Calculated properties

Calculations on SnGeO₄ (No. 109) with revPBE+D3 yield a volume of 11.4 Å³/atom. With MACE-MPA-0 (machine-learned potential), we obtain for Mo₂CoAl (No. 216) a volume of 13.9 Å³/atom. Experiment gives YNbO4 (C2/c) a volume of 12.22 Å³/atom (diffraction). Calculations on YNbO₄ (No. 4) with SevenNet-0 (machine-learned potential) yield a volume of 12.5 Å³/atom. Experimentally, SiP2O7 (P21/c) has a volume of 11.01 Å³/atom (diffraction). Calculations on SiP2O7 (P63/m) (started as P63/m) with PBEsol yield a volume of 11.7 Å³/atom. With PBE, we obtain for MnFe₂PdNi₈ (No. 99) a volume of 11.6 Å³/atom. With SevenNet-0 (machine-learned potential), we obtain for HfNb₂GeO₈ (No. 8) a volume of 15.0 Å³/atom. With PBEsol, we obtain for BaSrTi₂O₆ (No. 225) (under biaxial strain of -0.75% in the (001) plane) a volume of 12.1 Å³/atom. Calculations on HfNb3N4 (Pm-3m) with SevenNet-l3i5 (machine-learned potential) yield a volume of 11.2 Å³/atom. Calculations on SnPb₃C₂Ge₂ (No. 156) with LDA yield a volume of 22.5 Å³/atom. Experimentally, unstrained Sb2Se3 (Pnma) has a volume of 26.92 Å³/atom (diffraction). With PBE+D3, we obtain for Sb₂Se₃ (No. 62) (+3% uniaxial strain parallel to [010]) a volume of 28.5 Å³/atom. Calculations on Fe₅Ni (No. 65) (under biaxial strain of +1.5% in the (001) plane) with PBE yield a volume of 12.0 Å³/atom. With SevenNet-0 (machine-learned potential), we obtain for CaIn₂BiP (No. 186) a volume of 30.4 Å³/atom.